DFT results

chalcopyrite ZnSiP2 in I-42d was studied in B3LYP, where its elastic constant C33 equals 137 GPa, its elastic constant C44 equals 74.5 GPa and its elastic constant C66 equals 71.2 GPa.
Within vdW-DF3-opt2, wurtzite CdS in P63mc is found to have an energy of formation of -0.65 eV/atom. Measurements on it find a formation enthalpy of -35.7 kcal/mol.
Within an optimally tuned hybrid with spin-orbit coupling, monoclinic K3Ta2AsSe11 in Cc, No. 9 (structure relaxed with r2SCAN+rVV10) is found to have a computed band gap of 2.26 eV.
cubic CeSn3 in Pm-3m, No. 221 was studied in PBE+D3, where its volume equals 25.2 Å³/atom. In experiments on it, the volume is 26.14 Å³/atom (diffraction).
hcp Ru in P63/mmc, No. 194 was studied in optB86b-vdW, where its lattice constant a equals 2.707 Å and its lattice constant c equals 4.271 Å. Measurements on it find a = 2.704, c = 4.278 Å (powder, X-ray diffraction).
orthorhombic CeNiC2 in Amm2, No. 38 was studied in PBE, where its energy of formation equals -0.23 eV/atom.
Within PBE+D3, cubic CsPbCl3 is found to have an elastic constant C33 of 55.7 GPa, an elastic constant C44 of 5.2 GPa and an elastic constant C66 of 5.2 GPa. In experiments on it, the C44 is 5.04 GPa (by ultrasound).
Mg2Pb in Fm-3m was studied in r2SCAN0, where its volume equals 26.1 Å³/atom. Experiment gives it a volume of 26.62 Å³/atom (diffraction).
Within revPBE+D3, CaC2-type KO2 is found to have a computed band gap of 0.00 eV.
cubic K2Hg(CN)4 in Fd-3m, No. 227 was studied in r2SCAN+D3, where its isotropic shear modulus equals 2.24 GPa, its isotropic Young's modulus equals 6.46 GPa, its isotropic Poisson's ratio equals 0.441, its elastic constant C11 equals 22.8 GPa, its elastic constant C12 equals 15.9 GPa and its elastic constant C13 equals 15.9 GPa.
Within PBE+D3, Ba3Ho2P4S16 in Pbcn is found to have a lattice constant a of 18.942 Å, a lattice constant b of 10.181 Å and a lattice constant c of 12.509 Å. In experiments on it, a = 19.088, b = 10.248, c = 12.565 Å (293 K, diffraction, on the paper's own axes).
Within vdW-DF2, L12 YPd3 is found to have a lattice constant a of 4.255 Å. In experiments on YPd3 (Pm-3m), a = 4.074 Å (AuCu3 I type (L1_2)).
Within PBE0, tetragonal PdSe in P42/mbc, No. 135 is found to have a computed band gap of 1.52 eV. Experimentally, PdSe (B34, P42/m) has a band gap of 0.2 eV (polycrystal, thermal gap, n-type).
tetragonal SrCu2O2 in I41/amd, No. 141 was studied in HSEsol, where its computed band gap equals 3.09 eV. In experiments on SrCu2O2 (I41/amd), the band gap is 3.2 eV (p-type).
Within PBE0, α-quartz GeO2 in P3121 is found to have an energy of formation of -1.69 eV/atom. Experimentally, it has a formation enthalpy of -551 kJ/mol, or -1.904 eV/atom (hexagonal, 298 K).
Within r2SCAN+rVV10, with HSE06's ε∞, orthorhombic YFeO3 in Pnma is found to have a static permittivity of 27.7.
face-centered cubic Ir was studied in OFR2, where its longitudinal speed of sound equals 5.55 km/s, its transverse speed of sound equals 3.23 km/s and its Debye temperature equals 440 K. Experiment gives Ir (Fm-3m) a longitudinal speed of sound of 5380 m/s, or 5.38 km/s (fcc, 293 K), a transverse speed of sound of 3050 m/s (fcc) and a Debye temperature of 420 K (cubic).
Within HSE06+D3, K4Si23 in Pm-3n is found to have a lattice constant a of 10.151 Å. Experiment gives it a = 10.3 Å (single crystal).
Within HSEsol, Ta2AlC MAX phase is found to have an energy of formation of -0.67 eV/atom.
orthorhombic K2AgVS4 in Fddd, No. 70 was studied in B3LYP, where its energy of formation equals -1.16 eV/atom.
Within rev-vdW-DF2, pyrite-type RuO2 is found to have a lattice constant a of 4.852 Å. Experimentally, it has a = 4.859 Å (time-of-flight neutron powder diffraction).
trigonal Mg4Nb2O9 in P-3c1, No. 165 was studied in r2SCAN+rVV10, where its computed band gap equals 4.15 eV.
ZB InP was studied in r2SCAN+D3, where its bulk modulus equals 71 GPa. When InP (F-43m) is measured, the bulk modulus is 73 GPa.
chalcopyrite TlCuSe2 was studied in r2SCANh, where its energy of formation equals -0.34 eV/atom. When it is measured, the formation enthalpy is -97.2 kJ/mol, or -0.252 eV/atom (298 K, EMF).